Simulation summary

Crystal; Symmetry; measured; Functional; Average volume per atom [A^3/atom]
CrCo7 intermetallic; #187; -; DFT-r2SCAN; 11
magnesium aluminum sulfide (Mg2Al2S5); #164; -; r2SCAN+rVV10; 20
lithium rhodium silicide (LiRh3Si2); #164; -; DFT-r2SCAN; 12
strontium copper antimonide (Sr6CuSb2); #189; -; r2SCAN+rVV10; 36
CuAu2Zn intermetallic; #123; -; DFT-r2SCAN; 15
BaRuN3; Cmcm; -; DFT-r2SCAN; 16
Rb2BaAs2O6; #12; -; DFT-r2SCAN; 20
Rb2IrBr4F2; #139; -; r2SCAN+rVV10; 28
FeAl intermetallic; #8; FeAl (Pm-3m): volume = 12.32 Å³/atom (diffraction); DFT-r2SCAN; 13
CsSrGaS3; Cmcm; -; r2SCAN+rVV10; 30
C20H12F6O4; #2; volume = 10.50 Å³/atom (203 K, diffraction); r2SCAN+rVV10; 10
titanium zinc carbide (Ti3ZnC); #221; -; DFT-r2SCAN; 14
Ta3PdCu intermetallic; #107; -; DFT-r2SCAN; 16
YIn2 intermetallic; #74; -; DFT-r2SCAN; 26
Pt2GaSn intermetallic; #62; -; DFT-r2SCAN; 18
K2SiS3; #2; -; r2SCAN+rVV10; 26
Nb2ZnIn intermetallic; #139; -; DFT-r2SCAN; 18
CrAl3 intermetallic; #139; -; DFT-r2SCAN; 15
Sr2Fe2(PO4)3F2; #2; -; r2SCAN+U; 13
strontium zinc arsenide (SrZn2As2); #62; -; DFT-r2SCAN; 22
C15H17BrO3S; #2; -; r2SCAN+rVV10; 9
YbCuBi intermetallic; #186; -; DFT-r2SCAN; 23
calcium tin antimonide (Ca2SnSb4); #115; -; r2SCAN+rVV10; 30
Co5RhPt6 intermetallic; #71; -; DFT-r2SCAN; 14